Compound & Symmetry & Case & Functional & Remark & Result & expt. \\
\hline
Ni$_3$Pt$_5$Fe$_2$ & P4/mmm, tetragonal & (110)-oriented surface, 7.6 Å thick & DFT-r2SCAN & - & work function φ 5.08 eV & - \\
HfTiZnGa & I-4m2 & - & PBEsol+DMFT & - & largest persistent d-electron local moment in the paramagnet 0.340 Bohr magnetons; largest unscreened (instantaneous) d-shell local moment 1.675 Bohr magnetons; mass enhancement m*/m 1.208 & - \\
W$_2$SrO$_6$ & C2/m, monoclinic & (010)-oriented surface, 13.2 Å thick & DFT (LDA) & doubtful: it includes the strain energy of another functional's geometry & E$_{surf}$ 1.30 J m⁻² & - \\
Al$_6$Te$_5$Se$_3$ & Pm, monoclinic & - & rev-vdW-DF2 & - & theoretical density 4.814 g cm⁻³; average nearest-neighbor distance ⟨d$_{NN}$⟩ 2.604 Å; unit-cell edge length a 6.937 Å; b 3.920 Å; cell length c 13.28 Å; angle between the a and c axes of the conventional cell 98.04 deg & - \\
V$_2$Hf$_2$C$_3$N & Pmmm, orthorhombic & neutral interstitial H atom, 32-atom supercell, elemental reference states & rev-vdW-DF2 & doubtful: it includes the strain energy of another functional's geometry & formation energy E$_f$ 1.37 eV & - \\
RhOsSr$_2$O$_6$ & R$\bar{3}$, rhombohedral & - & DFT-HSE06 & doubtful: it includes the strain energy of another functional's geometry & ΔH$_f$ -1.84 eV atom⁻¹ & - \\
RuCaSrBaO$_6$ & F$\bar{4}$3m, cubic & - & WC & not the ground state & ΔH$_f$ -2.25 eV atom⁻¹ & - \\
Cd$_5$PbS$_3$Te$_3$ & Cm, monoclinic & neutral vacant Te site (next to 2 Cd and 2 Pb), 36-atom supercell & DFT-HSE06 & - & theoretical widest band gap in the vicinity of the Fermi level 1.207 eV; theoretical energy gap between occupied and unoccupied states 1.207 eV & - \\
trirutile Ta$_2$MgO$_6$ & - & Au substituting for Mg, 1 in every 4 substituted & DD-RSH-CAM & doubtful: a hybrid seldom loses a moment, so this one has probably kept a false state from its start & theoretical widest band gap in the vicinity of the Fermi level 1.577 eV; theoretical energy gap between occupied and unoccupied states 0.000 eV; net spin magnetic moment per cell 0.000 Bohr magnetons; largest on-site spin moment 0.000 Bohr magnetons & Ta2MgO6 (P42/mnm): optical gap = 4.28 eV (at an unstated temperature, from the absorption edge in transmission, on a single crystal) \\
RhY$_4$ & I$\bar{4}$2d, tetragonal & - & WC & doubtful: a missing or small moment may come from starting with too little spin, or none & largest on-site spin moment 0.003 Bohr magnetons & - \\
Rh2AgZn3 & P4/mmm & (110) surface, 8.6 Å film & r2SCAN+SOC & - & electronic DOS in a window of about ±0.2 eV centered on the Fermi energy 0.400 states/eV per atom & - \\
YInBi2 & P4/mmm & - & DFT-HSE06 & - & theoretical band-gap energy 0.00 eV & - \\
CdRb$_2$Cl$_2$Br$_2$ & I4/mmm, tetragonal & Se substituting for Br, 1 in every 10 substituted & DFT-HSE06 & - & theoretical energy gap between occupied and unoccupied states 1.621 eV; net spin magnetic moment per cell 1 Bohr magnetons; largest on-site spin moment 0.534 Bohr magnetons & - \\
Rb2CdPb & Cmcm & In substituting for Pb, 1 in 8 & revPBE0 & doubtful & theoretical widest band gap in the vicinity of the Fermi level 0.981 eV; theoretical energy gap between occupied and unoccupied states 0.981 eV & - \\
Bi2Si3O9 & P63/m & Re substituting for Si, 1 in 6 & DFT-HSE06 & doubtful: two programs disagree under PBEsol & largest on-site spin moment 0.487 Bohr magnetons & - \\
FeNi$_3$ & P6$_3$/mmc, hexagonal & (0001)-oriented surface, 4.0 Å thick & optB86b-vdW+SOC & - & electronic DOS in a window of about ±0.2 eV centered on the Fermi energy 1.150 states/eV per atom; largest on-site spin moment 2.855 Bohr magnetons; maximum on-site orbital magnetic moment (absolute value) 0.065 Bohr magnetons & - \\